Computed values

According to DFT-PBE, ordered ScGa0.5Al0.5O3 in R3, rhombohedral (remark: doubtful) has a hole effective mass (harmonic mean over directions) of 1.322 m0.
At the DFT-r2SCAN level, the HfBiZn (110) surface in P4/mmm, tetragonal (9.1 Å thick film) (remark: doubtful: it includes the strain energy of another functional's geometry) shows a surface formation energy of 0.42 J/m².
According to r2SCAN+D3(BJ), the Ba2N (10-11) surface in R-3m, rhombohedral (13.4 Å thick film) has an E_vac − EF of 2.05 eV.
At the DFT (LDA) level, ordered FeSe0.5Te0.5 in P4mm, tetragonal shows a density of electronic states g(E) within roughly 0.2 eV on either side of the Fermi level of 0.940 states/eV per atom, an average Fermi velocity of 2.364 10⁵ m/s, a spin polarisation near the Fermi level of -14.08 % and a maximum atom-resolved spin moment of 1.707 Bohr magnetons.
At the SevenNet-l3i5 (machine-learned potential) level, YAgMg in P-62m (remark: doubtful: it relaxed to a cell whose proportions differ from the given one's by over 8%) shows a volume per atom of 23.9 Å³ per atom. When YAgMg (P-62m) is measured, the volume is 23.37 Å³/atom (diffraction).
According to rev-vdW-DF2, rock-salt LaSb has a calculated Eg of 0.00 eV. Experimentally, it has a band gap of 0 eV (NaCl type, a metal, no gap).
According to DFT-PBEsol, HfTiGe2Si2 in F222 has a density of electronic states g(E) within roughly 0.2 eV on either side of the Fermi level of 0.341 states/eV per atom.
According to DFT-r2SCAN, an As dopant on a N site (AsN) (next to 6 Ta) in TaWN2 in Pmm2, orthorhombic (1 in every 12 substituted) has a density of electronic states g(E) within roughly 0.4 eV on either side of the Fermi level of 0.362 states/eV per atom.